Calculated properties

Compound & Symmetry & System & measured & Theory & Result \\
\hline
NaTl-type LiGa & - & - & a = 6.208 Å (NaTl type (B32)) & PBEsol & ρ 4.376 g cm⁻³; mean nearest-neighbour (NN) spacing 2.664 Å; a 6.151 Å; average distance from the Ga site to its 8 nearest neighbors 2.664 Å \\
ZrIr2Zn & Fm-3m & - & - & PBEsol & ρ 14.57 g cm⁻³; mean nearest-neighbour (NN) spacing 2.715 Å; a 6.271 Å; average distance from the Ir site to its 8 nearest neighbors 2.715 Å \\
Ti$_2$CN & P4/mmm, no. 123 & - & - & PBEsol & ρ 5.275 g cm⁻³; mean nearest-neighbour (NN) spacing 2.124 Å; a 3.004 Å; cell length c 4.249 Å; average distance from the Ti site to its 6 nearest neighbors 2.124 Å \\
LaSc$_3$As$_4$ & Pm-3m, no. 221 & - & - & PBEsol & ρ 5.329 g cm⁻³; mean nearest-neighbour (NN) spacing 2.816 Å; a 5.633 Å; average distance from Sc to its 6 nearest neighbors 2.816 Å; average distance from La to its 6 nearest neighbors 2.816 Å \\
zincblende ZnS & F-43m, no. 216 & - & density 4.09 g/cm³ (sphalerite), a = 5.41 Å (cubic, 300 K) & PBEsol & ρ 4.200 g cm⁻³; mean nearest-neighbour (NN) spacing 2.321 Å; a 5.361 Å; average distance from the S site to its 4 nearest neighbors 2.321 Å \\
C15 Pt$_2$La & Fd-3m, no. 227 & - & a = 7.776 Å (C15) & PBEsol & ρ 15.14 g cm⁻³; mean nearest-neighbour (NN) spacing 2.895 Å; a 7.744 Å; average distance from the Pt site to its 6 nearest neighbors 2.738 Å \\
w-BN & - & - & density 3.48 g/cm³ (wurtzite, 300 K), a = 2.55, c = 4.215 Å (wurtzite (B4), X-ray powder diffraction) & PBEsol & ρ 3.503 g cm⁻³; mean nearest-neighbour (NN) spacing 1.560 Å; a 2.542 Å; cell length c 4.205 Å; average distance from the B site to its 4 nearest neighbors 1.563 Å \\
L12 TiAl$_3$ & - & - & a = 3.967 Å (metastable L1_2, AuCu3 type, made by mechanical alloying); TiAl3 (D0_22, I4/mmm): density 3.369 g/cm³ & PBEsol & ρ 3.473 g cm⁻³; mean nearest-neighbour (NN) spacing 2.792 Å; a 3.949 Å; average distance from Al to its 12 nearest neighbors 2.792 Å; average distance from Ti to its 12 nearest neighbors 2.792 Å \\
CdZn$_2$Sb$_2$ & P-3m1, no. 164 & - & - & r²SCAN & ρ 6.696 g cm⁻³; mean nearest-neighbour (NN) spacing 2.796 Å; a 4.326 Å; cell length c 7.448 Å; average distance from the Cd site to its 6 nearest neighbors 3.080 Å \\
perovskite CsCdF3 & - & -1% biaxial strain in the (001) plane & unstrained CsCdF3 (perovskite (cubic), Pm-3m): density 5.639 g/cm³ (298 K, X-ray) & r²SCAN & ρ 5.629 g cm⁻³; mean nearest-neighbour (NN) spacing 2.413 Å; shortest center-to-vertex distance in the F coordination polyhedron 2.221 Å; longest F bond length in the first coordination shell 2.259 Å; lattice strain perpendicular to the (001) planes 0.682 % \\
TiTaCu$_2$ & Fm-3m, no. 225 & - & - & r²SCAN & ρ 10.18 g cm⁻³; mean nearest-neighbour (NN) spacing 2.662 Å; a 6.147 Å; average distance from the Cu site to its 8 nearest neighbors 2.662 Å \\
Hf$_3$ZrNi$_4$Sn$_4$ & P-43m, no. 215 & - & - & PBEsol & ρ 10.05 g cm⁻³; mean nearest-neighbour (NN) spacing 2.613 Å; a 6.043 Å; average distance from Hf to its 4 nearest neighbors 2.613 Å; average distance from Zr to its 4 nearest neighbors 2.627 Å \\
InGaN$_2$ & I-42d, no. 122 & - & - & PBEsol & ρ 6.647 g cm⁻³; mean nearest-neighbour (NN) spacing 2.006 Å; a 4.763 Å; cell length c 9.362 Å; average distance from the In site to its 4 nearest neighbors 2.155 Å \\
B$_2$PN & Pmc2$_1$, no. 26 & - & - & PBEsol & ρ 3.223 g cm⁻³; mean nearest-neighbour (NN) spacing 1.690 Å; average distance from N to its 4 nearest neighbors 1.641 Å; average distance from P to its 4 nearest neighbors 1.923 Å \\
NaInO2 & R-3m & - & a = 3.235 Å (rhombohedral delafossite, hexagonal setting) & PBEsol & ρ 5.659 g cm⁻³; mean nearest-neighbour (NN) spacing 2.267 Å; a 3.245 Å; cell length c 16.39 Å; average distance from the O site to its 6 nearest neighbors 2.324 Å \\
Ca$_4$TeS$_3$ & Pm-3m, no. 221 & - & - & PBEsol & ρ 3.211 g cm⁻³; mean nearest-neighbour (NN) spacing 2.917 Å; a 5.835 Å; average distance from S to its 6 nearest neighbors 2.917 Å; average distance from Te to its 6 nearest neighbors 2.917 Å \\